Simulation summary

With PET-OMat-S (machine-learned potential), we obtain for Pt2Re2SbSn (R3m, no. 160) a V/N of 20.1 A^3/atom.
With DFT (LDA), we obtain for cubic I3KSn (at 6 gigapascals) a V/N of 36.8 A^3/atom.
Calculations on CsMgF3 (Pm-3m) with PET-OMat-S+D3(BJ) (machine-learned potential) yield a V/N of 15.0 A^3/atom.
With PET-OMAD-S (machine-learned potential), we obtain for GaLaSe3 (Pm-3m, no. 221) a V/N of 24.4 A^3/atom.
Calculations on ordered MgSi0.5Ge0.5O3 (Cm, no. 8) with DFT-PBEsol yield a V/N of 10.5 A^3/atom.
Calculations on CrCo2Al (Fm-3m) (+1.6% biaxial strain in the (001) plane) with PET-OMat-S (machine-learned potential) yield a V/N of 11.8 A^3/atom.
Calculations on 18H-SiC (P3m1) (+1% biaxial strain in the (11-20) plane) with Tersoff (force field) yield a V/N of 10.3 A^3/atom. Experimentally, unstrained SiC (R3m) has a volume of 10.35 Å³/atom (diffraction).
With DFT-PBEsol, we obtain for Hf2PtSi4V (Pm, no. 6) a V/N of 15.7 A^3/atom.